With WC, we obtain for a sheet of 1T-HfSe2 (P-3m1) (4 layers) a computed minimum direct energy gap of 1.353 eV. Experiment gives bulk HfSe2 (1T, P-3m1) a smallest direct gap of 2.02 eV (reflectivity).
Calculations on rhombohedral cesium germanium chloride (112̄0) (11.6 Å slab) with PBEsol yield a computed minimum direct energy gap of 2.695 eV.
With PBE+D3, we obtain for CsGaS₂-mC16 (001) (8.3 Å slab) a computed minimum direct energy gap of 2.700 eV.
Calculations on the (010) surface of Zn2SnO4 (Pbam) (9.7 Å film) with HSE06@PBE yield a computed minimum direct energy gap of 3.268 eV.
Calculations on yttrium orthoaluminate (112̄0) (R3̄c) (5.3 Å slab) with WC yield a computed minimum direct energy gap of 4.112 eV.
Calculations on ordered Ga₀.₂Al₀.₈As (010) (Cm) (8.0 Å slab) with HSE06@PBE yield a computed minimum direct energy gap of 2.146 eV.
Calculations on a thin (112̄0)-oriented layer of germanium telluride (~13 Å thick, outermost Ge replaced by Sn) with PBE yield a computed minimum direct energy gap of 0.251 eV.
Calculations on rutile tin dioxide (P4₂/mnm) with HSE06@PBE yield a computed minimum direct energy gap of 2.827 eV. Experimentally, it has a band gap of 3.6 eV (300 K, optical).